PET-OMAD-S (machine-learned potential) predicts that LiAlPI (R3m) has a volume of 25.3 Å³/atom.
DFT-PBE gives TbFeAg (Pnma) a volume of 19.9 Å³/atom.
HSE06@PBE predicts that WSeS (P6̄m2) (+1.2% biaxial strain in the (0001) plane) has a calculated smallest direct gap of 1.825 eV. Measurements on WSeS (alloy, P63/mmc) find an optical gap of 1.77 eV (1 layer, micro-photoluminescence peak).
DFT-PBE gives Pt₈Ge₃Si₅ (Pm) (remark: doubtful: it includes the strain energy of another functional's geometry) an energy of formation of -0.57 eV/atom.
rSCAN gives cubic ZnTe (+1.6% biaxial strain in the (001) plane, other dimensions held) a calculated band gap of 1.61 eV. In experiments on unstrained ZnTe (F-43m), the band gap is 2.39 eV (2 K).
PBE+D3 gives In₂GaAlO₆ (P6̄m2) (-0.75% biaxial strain in the (0001) plane) (remark: doubtful) a hole mass (harmonic mean over directions) of 1.949 m_e.
HSE06@PBE gives Al₂PAs (Pm) (+1.6% uniaxial strain along [010], other dimensions held) a calculated band gap of 2.02 eV.
SevenNet-0 (machine-learned potential) predicts that Ta₂O₅ (Pmmn) (remark: doubtful) has an energy relative to the Pmm2 structure of -40.85 meV/atom.